First-principles data

| compound | symmetry | system | theory | remark | result | experimental value |
|---|---|---|---|---|---|---|
| In2PAs | R3m | - | DFT (PBEsol) | - | volume per atom 26.8 Å^3/atom | - |
| NiCoSi2 | Pmm2, orthorhombic | uniaxial strain ∥ [001]: -1% | DFT (PBEsol) | - | longest Co bond length in the first coordination shell 2.875 angstrom; average transverse strain 0.300 % | - |
| AuAsP2S7 | C2 | - | r2SCAN+rVV10 | - | effective mass of electrons 0.48 m₀ | - |
| GeS (germanium monosulfide) | R3m, rhombohedral | - | MACE-MPA-0 (machine-learned potential) | - | volume per atom 21.0 Å^3/atom | GeS (Pnma): volume 20.54 Å³/atom (diffraction) |
| Si2GeN4 | P2_1/m, monoclinic | uniaxial strain ∥ [010]: -1% | PBE+D3(BJ) | - | effective mass of electrons 0.44 m₀ | - |
| Ca2CuGe | Amm2 | on the lattice of Ca2AgGe | DFT (PBE) | - | density of states N(E) averaged over approximately E_F ± 0.2 eV 0.622 states/eV per atom; mean carrier speed at the Fermi energy 3.702 10⁵ m/s | - |
| Si3Ge2Sn | P3m1, trigonal | +3.6% (0001) biaxial strain, out-of-plane dimension fixed | DFT (LDA) | - | strain energy 31.74 meV per atom; mean in-plane stress σ_∥ (positive = tensile) 5.766 GPa | - |
| CuNiCo | I4mm, tetragonal | - | EAM (force field) | - | stiffness matrix element C44 104.3 GPa; polycrystalline Poisson's ratio ν (Hill average) 0.304; longitudinal acoustic velocity (polycrystalline average) 5.316 km/s; aggregate shear-wave velocity V_S 2.821 km/s; elastic-constant Debye temperature T_D 418.6 K | - |
| RhHfGe | P-62m, hexagonal | under biaxial strain of -2% in the (0001) plane | DFT (r2SCAN) | - | unit-cell edge length a 6.438 angstrom; lattice parameter c 4.000 angstrom; density ρ 12.29 g/cm^3; average distance from each atom to its closest neighbor 2.579 angstrom; shortest Hf–neighbor distance in the first coordination shell 2.767 angstrom; longest Hf bond length in the first coordination shell 3.313 angstrom | unstrained RhHfGe (P-62m): a = 6.591, c = 3.882 Å (X-ray powder diffraction) |
| SnMo2TiS8 | C2/m, monoclinic | uniaxial strain ∥ [100]: +0.75% | GFN1-xTB (tight binding) | doubtful: it relaxed to a cell whose proportions differ from the given one's by over 8% | calculated band gap 0.00 eV | - |
| WS2 (tungsten disulfide) | P6_3/mmc, hexagonal | under biaxial strain of +2.4% in the (0001) plane | DFT (LDA) | - | calculated band gap 0.72 eV | unstrained WS2 (2H, P63/mmc): band gap 1.35 eV (single crystal, 300 K, indirect, optical absorption) |
| WSe3 (tungsten triselenide) | P4/nmm, tetragonal | - | rev-vdW-DF2 | doubtful | density of states N(E) averaged over approximately E_F ± 0.2 eV 0.328 states/eV per atom | - |
| NiCrF5 | C2/c | - | PBE+U | - | maximum site-projected spin moment 2.920 μ_B | - |
| anti-Ruddlesden-Popper Ca4Sb2O | - | -3% (001) biaxial strain, out-of-plane dimension fixed | DFT (PBEsol) | - | min. optical phonon freq. at Γ (imag. as negative) 60.47 1/cm | - |
| rock-salt strontium sulfide | - | uniaxial strain ∥ [001]: +3% | PBEsol+D3(BJ) | doubtful | effective mass of electrons 0.40 m₀ | - |
| Heusler InFeCo2 | - | - | DFT (PBEsol) | - | mean carrier speed at the Fermi energy 5.586 10⁵ m/s; maximum site-projected spin moment 2.776 μ_B | - |
| PtTe2 | P-3m1 | - | DFT (LDA) | doubtful | mean carrier speed at the Fermi energy 5.599 10⁵ m/s | - |
| Ge5Sn7 | P3m1 | - | GFN1-xTB (tight binding) | - | min. optical phonon freq. at Γ (imag. as negative) 18.05 1/cm | - |
| Sn2PbBaO6 | Amm2, orthorhombic | - | MACE-MPA-0 (machine-learned potential) | without LO-TO splitting | highest phonon wavenumber at q = 0 (without LO–TO splitting) 631 1/cm | - |
| Al3PAsSb | P3m1 | - | DFT (LDA) | - | stiffness matrix element C13 36.01 GPa; stiffness matrix element C33 142.3 GPa; stiffness matrix element C44 34.83 GPa; polycrystalline Poisson's ratio ν (Hill average) 0.260; Vickers hardness predicted by an empirical model 6.047 GPa; longitudinal acoustic velocity (polycrystalline average) 5.822 km/s | - |
| SnPBr | P3m1, trigonal | same cell size and shape as SnAsBr | hybrid DFT (HSE06) | - | calculated band gap 1.30 eV | - |
| Na2TeO3 (sodium tellurite) | Pma2, orthorhombic | uniaxial strain ∥ [100]: +1.5% | DFT (PBEsol) | - | longest Na bond length in the first coordination shell 2.521 angstrom; average transverse strain -0.354 % | - |
| Zr4HfC2P3 | R-3m, rhombohedral | - | TPSS | doubtful: it includes the strain energy of another functional's geometry | enthalpy of formation -1.22 eV per atom | - |
| NiRuSi2 | P2_1, monoclinic | uniaxial strain ∥ [010]: +2% | DFT (PBEsol) | - | volume per atom 12.0 Å^3/atom | - |
| C15 ScAl2 | Fd-3m | +1.5% biaxial strain in the (001) plane | DFT (PBEsol) | without LO-TO splitting | highest phonon wavenumber at q = 0 (without LO–TO splitting) 457 1/cm | - |
| CuSbS2 | R-3m | - | DFT (PBE) | - | volume per atom 19.1 Å^3/atom | CuSbS2 (Pnma): volume 20.70 Å³/atom (diffraction) |
| WSTe | - | sheet | Stillinger-Weber (force field) | - | average in-plane Young's modulus Y_2D 93.42 N/m | - |
| InGaZnO4 (IGZO) | R3m, rhombohedral | under biaxial strain of +2% in the (0001) plane | DFT (PBEsol) | - | out-of-plane strain normal to (0001) -1.961 % | - |
| VWSe4 | - | sheet | WC | - | density of states N(E) averaged over approximately E_F ± 0.2 eV 0.609 states/eV per atom | - |
| Co3RuGeSi3 | R3, rhombohedral | under biaxial strain of +1.5% in the (0001) plane | DFT (PBE) | - | calculated band gap 0.00 eV | - |
| B2NSb | P-6m2 | - | rev-vdW-DF2 | doubtful | lattice parameter c 6.293 angstrom | - |
| SnSi3Ge4 | Amm2, orthorhombic | +2.4% (001) biaxial strain, out-of-plane dimension fixed | hybrid DFT (HSE06) | - | calculated band gap 0.53 eV | - |